First-principles data

Crystal, Symmetry, Case, Theory, Remark, Result, measured
CaCuOSe, "Cmcm, #63", -, GGA-PBE, -, volumetric mass density 4.927 g cm⁻³; average distance from each atom to its closest neighbor 2.233 Å; lattice parameter a 3.409 Å; unit cell dimension b 13.61 Å; unit cell dimension c 5.770 Å; mean bond length between the Se site and its 2 nearest neighbours 2.331 Å, -
C, R-3m, +1% uniaxial strain along [11-20], r2SCANh, -, calculated band gap Eg 0.00 eV, unstrained C (phase not stated): band gap = 5.4 eV
ordered Ge0.375Si0.625, "Cmm2, #35", at 6 GPa, CHGNet 0.3.0 (machine-learned potential), without LO-TO splitting, maximum zone-center phonon frequency (no LO-TO splitting) 440 cm-1, -
KYSn2O6, "Amm2, #38", relaxed from the Cm phase, MACE-MPA-0 (machine-learned potential), -, ΔE relative to Amm2 0.00 meV atom⁻¹, -
Pt3Ni3Sn2, "P-4m2, #115", -, r²SCAN, doubtful, density of states N(E) averaged over approximately EF ± 0.2 eV 0.387 states/eV per atom, -
scandium tantalate, "Cmmm, #65", (100) in-plane biaxial strain of -2%, MACE-MPA-0 (machine-learned potential), -, mean atomic volume 11.8 Å3/atom, -
D022 NbGa3, -, at 10 GPa, GGA-PBE, without LO-TO splitting, maximum zone-center phonon frequency (no LO-TO splitting) 265 cm-1, -
osmium diselenide, "Pnnm, #58", -, HSEsol, -, calculated minimum direct energy gap 1.178 eV, -
RuCo, "P3m1, #156", under uniaxial strain of +0.8% in the [0001] direction, GGA-PBEsol, -, mean atomic volume 12.0 Å3/atom, -
MgCd2SSe2, "Imm2, #44", (001) in-plane biaxial strain of -1.2%, PET-OMAD-S (machine-learned potential), -, mean atomic volume 26.0 Å3/atom, -
InAlO3, "R3, #146", (0001) in-plane biaxial strain of -1%, GGA-PBEsol, -, out-of-plane strain normal to (0001) 0.666 %, -
FeIrNi, "Imm2, #44", -, MACE-MPA-0 (machine-learned potential), not the ground state, mean atomic volume 12.5 Å3/atom, -
W5Nb, "Cmmm, #65", -, rev-vdW-DF2, -, density of states N(E) averaged over approximately EF ± 0.2 eV 0.418 states/eV per atom, -
manganese mononitride, "Fm-3m, #225", -, GGA-PBEsol, not the ground state, density of states N(E) averaged over approximately EF ± 0.2 eV 0.602 states/eV per atom; Fermi-surface average of vF 5.170 10⁵ m/s; spin polarisation near the Fermi level -12.44 %; largest on-site spin moment 2.372 μ_B; ΔE relative to the WZ phase 8.14 meV atom⁻¹, "MnN (theta-MnN, tetragonally distorted NaCl type, I4/mmm): ordered moment = 3.3 μB (for Mn, 300 K, neutron powder diffraction)"
CoPtNi, "Imm2, #44", (001) in-plane biaxial strain of +1%, GGA-PBE, -, longest Pt bond length in the first coordination shell 2.679 Å; out-of-plane strain normal to (001) -0.804 %, -
Ti3Co3Si2Ge, "P-6, #174", (0001) in-plane biaxial strain of +1%, GGA-PBE, -, magnetization M 0.09 μ_B/atom, -